Simulation summary

Calculations on NiAs-type TeV (space group P63/mmc) with DFT-HSE06 yield a volume of 23.2 A^3/atom. When it is measured, the volume is 20.61 Å³/atom (diffraction).
Calculations on Be6P2SSi (space group P-4m2) with r²SCAN+rVV10 yield a net magnetization of 0.00 μB per atom.
With DFT-r2SCAN, we obtain for La6NbNi (space group Pmma) a mass per unit volume of 6.30 g/cm³, an E_hull (compound itself excluded from the hull) of 160 meV atom⁻¹, a cohesive energy per atom of 4.26 eV/atom and a DOS at E_F of 0.94 per eV per atom.
With r²SCAN+DMFT at 600 K with a fixed double counting, we obtain for Co5Rh4Zr (space group P4/m) (double counting: fixed, bands: r2scan, kelvin: 600) a smaller of the magnetic-ion shares of the valence and conduction band edge states in DMFT, taken as 0 when no gap exists or a wide band sets it of 0.00 %.
With DFT-r2SCAN, we obtain for AlBaNaO6W (space group P1) a formation energy of -2.79 eV/atom.
With DFT-r2SCAN, we obtain for BaRuI6 (space group P-1) a max. atomic moment of 0.76 μ_B, a net magnetization of 0.00 T and a magnetic energy difference ΔE = E_other − E_FM (lowest-energy other order) of -10 meV per magnetic atom.
With r²SCAN+rVV10, we obtain for Cs2PbO3 (space group Cmcm) a volume of 22.1 A^3/atom.
Calculations on LaSbTe3 (space group P21/m) with r²SCAN+rVV10 yield a volume of 32.6 A^3/atom.
With r²SCAN+U+rVV10, we obtain for CCoFO3 (space group Pnma) a formation energy of -1.51 eV/atom.
Calculations on L12 Ni3Pt (space group Pm-3m) with DFT-r2SCAN yield a volume of 11.9 A^3/atom.
With DFT-r2SCAN, we obtain for Co4LiSi8 (space group Pm-3m) a formation energy of -0.38 eV/atom.
With DFT-r2SCAN, we obtain for VZn2 (space group I4/mmm) a volume of 13.8 A^3/atom.
With r²SCAN+rVV10, we obtain for GeLaO6P (space group P-1) a mass per unit volume of 5.03 g/cm³, an E_hull (compound itself excluded from the hull) of 119 meV atom⁻¹ and a cohesive energy per atom of 5.96 eV/atom.
Calculations on CuSi2 (space group I-4m2) with DFT-r2SCAN yield a volume of 16.9 A^3/atom.
Calculations on MnPd2Zn3 (space group Pmmm) with DFT-r2SCAN yield a net magnetization of 0.63 μB per atom.
Calculations on CoGaB (space group P2/c) with DFT-r2SCAN yield a mass per unit volume of 6.98 g/cm³, an E_hull (compound itself excluded from the hull) of 76 meV atom⁻¹, a cohesive energy per atom of 4.72 eV/atom and a DOS at E_F of 0.26 per eV per atom.